First-principles data

## C4Hf3Nb (11-20) surface [R-3m, rhombohedral], 8.1 Å film
DFT (PBE) results
vacuum work function: 3.61 eV

## clinocervantite (O2Sb)
PBEsol+D3(BJ) results
volume: 12.5 A^3/atom
experiment: volume = 12.66 Å³/atom (diffraction)

## anti-CdI2-type OTi2 (10-10) surface, 12.9 Å film
optB86b-vdW results
remark: doubtful: it includes the strain energy of another functional's geometry
surface energy: 2.93 J/m^2

## Ru2Fe4CoNi5 [I4mm]
PET-OMat-S (machine-learned potential) results
compression modulus: 192 GPa

## zincblende GaN, O_{N} defect, 1 in 16
PBE+D3(BJ) results
remark: doubtful: it includes the strain energy of another functional's geometry
ΔE_sub: -0.93 eV

## K3AuO [Pm-3m]
DFT (PBEsol) results
volume: 28.2 A^3/atom
experiment: volume = 28.78 Å³/atom (diffraction)

## β-Li3O4P, neutral V_{P} defect, 32-atom cell, from the pure elements
DFT (PBE) results
ΔE_f: 16.17 eV

## Sb2Se2Te [R3m], sheet, 1 layer
r2SCAN+D4 results
remark: doubtful
EA: 4.08 eV

## GePdPt7Si7 [Pm, monoclinic], neutral V_{Pt} defect (site 1 of 7), 32-atom cell, from the pure elements
PET-OMAD-S (machine-learned potential) results
ΔE_f: 2.16 eV

## O6Pb2TiZr [Pmm2, orthorhombic], Tl_{Pb} defect, 1 in 8
DFT (PBE) results
remark: doubtful: it includes the strain energy of another functional's geometry
ΔE_sub: 1.96 eV

## MgO3Zn2 [P3m1, trigonal], Ni_{Zn} defect (site 1 of 2), 25% Ni
DFT-LDA results
remark: doubtful: the moment doesn't fit the electron count, so bands are partly filled on this k-mesh
total magnetic moment per cell: 1.802 μ_B
highest spin moment of any atom: 1.353 μ_B

## N2TiZr (110) surface [P4/mmm, tetragonal], 4.4 Å film
PET-OMat-S (machine-learned potential) results
surface energy: 1.13 J/m^2

## 2H-AgCoO2 (11-20) surface [P63/mmc, hexagonal], 5.8 Å film
DFT (PBE) results
average distance from each atom to its closest neighbor: 1.915 Å
slab thickness between the outermost nuclei: 4.261 Å
minimum atomic pair distance r_min: 1.828 Å

## zincblende AlSb (110) surface, 4.4 Å film
DFT (PBEsol) results
remark: doubtful: it includes the strain energy of another functional's geometry
surface energy: 0.54 J/m^2

## AuCo3 [Pm-3m, cubic]
DFT (PBE) results
enthalpy of formation: 0.16 eV atom⁻¹

## sulvanite-type Cu3S4Ta [P-43m, cubic], Ni_{Cu} defect, 1 in 12
DFT (PBEsol) results
ΔE_sub: 0.47 eV

## In, (0001) film, about 14 Å thick, with Al for the outermost In
DFT (PBE) results
density of states within about 0.2 eV of the Fermi energy: 0.550 states/eV per atom

## Mg2CdZn3O6 [Cm], neutral Cd-on-Mg antisite (site 1 of 2), 24-atom cell, from the pure elements
DFT (PBE) results
ΔE_f: 3.53 eV

## Al2AsP (11-20) surface [P3m1, trigonal], 7.8 Å film
DFT-LDA results
computed VBM–CBM gap: 1.69 eV

## Cl3Mg2PSn [P4/mmm, tetragonal], S_{P} defect, 1 in 4
DFT-LDA results
ΔE_sub: -0.49 eV

## Co2NiSi6 [P-3m1, trigonal], As_{Si} defect (next to 1 Co and 3 Ni), 16.7% As
r2SCAN meta-GGA results
density of states within about 0.4 eV of the Fermi energy: 0.246 states/eV per atom

## Hf3Zr2 [C2/m], (001) surface, 7.2 Å film
PET-OMat-S (machine-learned potential) results
surface energy: 1.69 J/m^2

## TiSnS3Se [P3m1], Bi substituting for Sn, 1 in 4
MACE-MPA-0+D3(BJ) (machine-learned potential) results
ΔE_sub: 1.27 eV

## NiAs-type CrSe [P63/mmc], (10-10) surface, 6.5 Å film
DFT (PBE) results
remark: not the ground state
magnetic moment per atom: 1.99 Bohr magnetons per atom

## LuY (10-10) surface [R-3m, rhombohedral], 5.0 Å film
DFT (PBE) results
density of states within about 0.2 eV of the Fermi energy: 2.557 states/eV per atom

## Cd2Pb2S5Sn (11-20) surface [R3m, rhombohedral], 8.0 Å film
HSE03 results
IP: 5.11 eV

## GaB2As3 [P3m1], Si substituting for B (site 1 of 2), 1 in 8
r2SCAN meta-GGA results
unit cell dimension a: 3.654 Å
lattice parameter c: 8.950 Å
⟨d_NN⟩ (dopant site, 4-fold coordination): 2.367 Å
ΔV/V (per-atom volumes): 4.093 %

## GeNi2Si (010) surface [Pmc21, orthorhombic], 11.3 Å film
r2SCAN meta-GGA results
remark: doubtful: it includes the strain energy of another functional's geometry
surface energy: 2.16 J/m^2

## O3PbSn2 (010) surface [P21/m, monoclinic], 5.9 Å film
MACE-MPA-0 (machine-learned potential) results
surface energy: 0.45 J/m^2

## GeSnTe2 (010) surface [Cm, monoclinic], 12.9 Å film
DFT (PBEsol) results
surface energy: 0.33 J/m^2

## AgCuO [Cmme, orthorhombic]
MACE-MPA-0 (machine-learned potential) results
volume: 15.8 A^3/atom

## Au4Br3Cl [Imm2, orthorhombic]
DFT (PBEsol) results
enthalpy of formation: -0.15 eV atom⁻¹